First-principles data

| compound | symmetry | system | expt. | theory | remark | result |
|---|---|---|---|---|---|---|
| GeSiO4 | #65 | -0.8% biaxial strain in the (010) plane | - | HSE06 | - | calculated direct band gap 5.479 eV |
| Cu2PdZn3 | #123 | - | - | PBEsol | - | formation energy per atom -0.25 eV atom⁻¹ |
| KBrF2 | #194 | - | - | HSE06 | - | c44 -0.24 GPa |
| YAgSe2 | P3m1 | - | - | PET-OMAD-S (machine-learned potential) | - | compression modulus 60 GPa |
| YNiGa2 | #166 | - | - | PBEsol+DMFT | - | long-time d-shell moment in the paramagnet (maximum over sites) 0.057 μB; largest unscreened (instantaneous) d-shell local moment 0.997 μB; quasiparticle mass enhancement 1.128 |
| Ga6AlAsSb6 | #44 | +1% uniaxial strain along [100] | - | HSE06 | - | maximum first-shell Al–neighbour separation r_max 2.670 Å; mean ε_trans -0.222 % |
| Y2SiGeO7 | #11 | - | - | PBEsol | - | static dielectric constant κ 10.2 |
| MgCdS2 | #160 | +1% uniaxial strain along [0001], other dimensions held | - | r2SCAN | - | calculated band gap 2.37 eV |
| Ag2CaSiSSe3 | #8 | - | - | PBEsol | - | electron effective mass m* 0.17 m0 |
| GaS | #58 | +1% uniaxial strain along [100] | unstrained GaS (P63/mmc): volume 21.57 Å³/atom (diffraction) | SevenNet-l3i5 (machine-learned potential) | - | cell volume per atom 23.8 Å³ per atom |
| CdAc2O4 | #139 | - | - | N12 | - | formation energy per atom -2.43 eV atom⁻¹ |
| AlB3PNAs2 | #8 | - | - | PET-MAD-S 1.6 (machine-learned potential) | doubtful: the cell and its end members may not have kept one structure | mixing energy relative to AlB3P2As2 and AlB3N2As2 in the Cmm2 structure 69.40 meV/atom |
| Sn2TiS3Se3 | #156 | at 2 GPa | - | PBEsol+DMFT | - | long-time d-shell moment in the paramagnet (maximum over sites) 0.039 μB; largest unscreened (instantaneous) d-shell local moment 1.438 μB |
| Pb2Cd2SeTe3 | #6 | - | - | MS0 | - | cell volume per atom 34.5 Å³ per atom |
| CsHgBiF6 | #143 | - | - | vdW-DF3-opt1 | - | orientationally averaged effective hole mass (harmonic average) 2.234 m0 |
| V4AuGa | #65 | - | - | MACE-MPA-0 (machine-learned potential) | - | cell volume per atom 14.6 Å³ per atom |
| Ba4Zr3O10 | #139 | - | - | HISS | - | electron effective mass m* 0.51 m0 |
| Hf2Pt3Al | #166 | - | - | MACE-MPA-0 (machine-learned potential) | - | c44 53.21 GPa; Hill-averaged Poisson ratio 0.309; polycrystalline longitudinal sound velocity 4.302 km s⁻¹; aggregate shear-wave velocity VS 2.261 km s⁻¹; Debye temperature derived from elastic moduli 292.7 K |
| Hf3TiRu2Pt2Sb4 | #5 | - | - | PBEsol | - | formation energy per atom -0.80 eV atom⁻¹ |
| Si2C3 | #119 | at 2.5 GPa | - | HSE06 | - | calculated direct band gap 2.564 eV |
| BaPtCd3 | #107 | on the lattice of BaPtIn3 | - | r2SCAN | without LO-TO splitting | top zone-centre optical mode 146 1/cm |
| HfSnSi2CGe3 | Cm | - | - | PBEsol | - | Debye temperature derived from elastic moduli 305.2 K |
| LaGa2 | #227 | - | LaGa2 (P6/mmm): formation enthalpy -207 kJ/mol (298.15 K, liquid gallium solution calorimetry) | r²SCAN+SOC | - | formation energy per atom -0.64 eV atom⁻¹ |
| TaTiSiC3 | #156 | - | - | r2SCAN | - | lowest optical-branch frequency at the BZ center (negative for an imaginary mode) 88.78 1/cm |
| SrAu2Al3 | P6/mmm | - | - | r2SCAN | - | volumetric mass density 7.802 g/cm3; ⟨dNN⟩ 2.794 Å; a 5.684 Å; c lattice constant 4.278 Å; Au-site bond length averaged over the 6 nearest neighbours 2.696 Å |
| PtCu2Al | #119 | - | - | EAM (force field) | - | c44 60.90 GPa; Hill-averaged Poisson ratio 0.370; polycrystalline longitudinal sound velocity 3.999 km s⁻¹; aggregate shear-wave velocity VS 1.816 km s⁻¹; Debye temperature derived from elastic moduli 258.3 K |
| Al2Ga2GeAs2Se | #5 | - | - | AK13 | doubtful | electron effective mass m* 0.27 m0 |
| ScInAl2N4 | #10 | - | - | optB88-vdW | - | calculated direct band gap 1.909 eV |
| Al2SiS | #122 | - | - | PBEsol | - | Debye temperature derived from elastic moduli 463.5 K |
| In4GaP3As2 | #160 | +3% uniaxial strain along [11-20] | - | GFN1-xTB (tight binding) | - | energy relative to the unstrained structure 4.055 meV/atom; axial stress under uniaxial loading (tensile positive) 1.726 GPa |
| TiMoS4 | R3m | - | - | HSE06+D3(BJ) | - | c33 66.40 GPa; c44 20.62 GPa; Hill-averaged Poisson ratio 0.229 |
| La6LuScO2 | #225 | -0.5% biaxial strain in the (001) plane | - | HISS+SOC | - | calculated band gap 0.00 eV |